{"formula": "LaAu2", "sg": "P6/mmm", "xc": "GGA-PBE", "shear modulus G [GPa]": 14, "Young's modulus E [GPa]": 41}
{"formula": "CaBe2Ge2-type NdNi2As2", "xc": "GGA-PBE", "shear modulus G [GPa]": 53, "Young's modulus E [GPa]": 138}
{"formula": "Cr3Si-type Mo3Al", "xc": "r²SCAN", "shear modulus G [GPa]": 130, "Young's modulus E [GPa]": 330}
{"formula": "HfZrO4", "sg": "Pc", "xc": "r²SCAN", "shear modulus G [GPa]": 112, "Young's modulus E [GPa]": 286}
{"formula": "Mg2HgZnPo4", "sg": "I-4", "xc": "r2SCAN+rVV10", "shear modulus G [GPa]": 12, "Young's modulus E [GPa]": 33}
{"formula": "Y2Cu2In", "sg": "P4/mbm", "xc": "r²SCAN", "shear modulus G [GPa]": 33, "Young's modulus E [GPa]": 86}
{"formula": "BaAl2O(BO3)2", "sg": "Cm", "xc": "r²SCAN", "shear modulus G [GPa]": 23, "Young's modulus E [GPa]": 60}
{"formula": "RbNb3O2N4", "sg": "Cmcm", "xc": "r2SCAN+rVV10", "shear modulus G [GPa]": 34, "Young's modulus E [GPa]": 89}
{"formula": "cadmium pyrosulfate (CdS2O7)", "sg": "C2", "xc": "r²SCAN", "shear modulus G [GPa]": 19, "Young's modulus E [GPa]": 51}
{"formula": "BeMnSiTe4", "sg": "I-4", "xc": "r2SCAN+rVV10", "shear modulus G [GPa]": 18, "Young's modulus E [GPa]": 46}
{"formula": "Hf2Zr2Cu", "sg": "I4/mmm", "case": "spin-restricted", "xc": "GGA-PBE", "shear modulus G [GPa]": 44, "Young's modulus E [GPa]": 115}
{"formula": "Sc4BeSi5", "sg": "P4/m", "xc": "r²SCAN", "shear modulus G [GPa]": 61, "Young's modulus E [GPa]": 153}
{"formula": "Al2UO6", "sg": "P-31m", "xc": "r2SCAN+U", "shear modulus G [GPa]": 109, "Young's modulus E [GPa]": 281}
{"formula": "KHgAs", "sg": "P6_3/mmc", "xc": "r2SCAN+rVV10", "shear modulus G [GPa]": 20, "Young's modulus E [GPa]": 49}
{"formula": "CaBe2N2", "sg": "I4/mcm", "xc": "r2SCAN+rVV10", "shear modulus G [GPa]": 61, "Young's modulus E [GPa]": 158}
{"formula": "trigonal diyttrium dioxide sulfide", "xc": "r2SCAN+rVV10", "shear modulus G [GPa]": 72.3, "Young's modulus E [GPa]": 183}
{"formula": "2H-YCuO2", "xc": "r²SCAN", "shear modulus G [GPa]": 36, "Young's modulus E [GPa]": 99}
{"formula": "RaCdTl", "sg": "P63/mmc", "xc": "r²SCAN", "shear modulus G [GPa]": 15, "Young's modulus E [GPa]": 38}
{"formula": "TiCuSiP", "sg": "P4/nmm", "xc": "r²SCAN", "shear modulus G [GPa]": 91, "Young's modulus E [GPa]": 226}
{"formula": "ScAlB2O6", "sg": "C2/c", "xc": "r²SCAN", "shear modulus G [GPa]": 159, "Young's modulus E [GPa]": 389}
{"formula": "EuPtBi", "sg": "P63/mmc", "xc": "r²SCAN", "shear modulus G [GPa]": 18, "Young's modulus E [GPa]": 49}
{"formula": "ZrPtSi", "sg": "Pnma", "xc": "r²SCAN", "shear modulus G [GPa]": 108.5, "Young's modulus E [GPa]": 275}
{"formula": "manganese aluminium boride MAB phase", "case": "spin-restricted", "xc": "r²SCAN", "shear modulus G [GPa]": 194, "Young's modulus E [GPa]": 466, "experiment": "Mn2AlB2 (Cmmm): shear modulus 102 GPa (with 9 to 12 vol% of impurity phases, at 300 K, by resonant ultrasound spectroscopy, on a polycrystal), Young's modulus 243 GPa (with 9 to 12 vol% of impurity phases, at 300 K, by resonant ultrasound spectroscopy, on a polycrystal)"}
{"formula": "Be4AlS5", "sg": "I-4", "xc": "r²SCAN", "shear modulus G [GPa]": 38, "Young's modulus E [GPa]": 100}
{"formula": "TaIr7", "sg": "Fmmm", "xc": "r²SCAN", "shear modulus G [GPa]": 204, "Young's modulus E [GPa]": 515}
{"formula": "SrBeNBr", "sg": "Cmce", "xc": "r²SCAN", "shear modulus G [GPa]": 28, "Young's modulus E [GPa]": 68}
{"formula": "VSi2O6", "sg": "P-1", "xc": "r2SCAN+rVV10", "shear modulus G [GPa]": 25, "Young's modulus E [GPa]": 64}
{"formula": "FeRhPtCu", "sg": "P4mm", "xc": "r²SCAN", "shear modulus G [GPa]": 62, "Young's modulus E [GPa]": 169}
{"formula": "LiBeN", "sg": "P4/nmm", "xc": "GGA-PBE", "shear modulus G [GPa]": 82, "Young's modulus E [GPa]": 201}
{"formula": "NdRu2Si2", "sg": "I4/mmm", "xc": "r²SCAN", "shear modulus G [GPa]": 87.2, "Young's modulus E [GPa]": 217}
{"formula": "ramsdellite MnO2", "sg": "Pnma", "xc": "r2SCAN+U", "shear modulus G [GPa]": 84.2, "Young's modulus E [GPa]": 212}
{"formula": "LiScIr2H6", "sg": "Fm-3m", "xc": "r²SCAN", "shear modulus G [GPa]": 40, "Young's modulus E [GPa]": 111}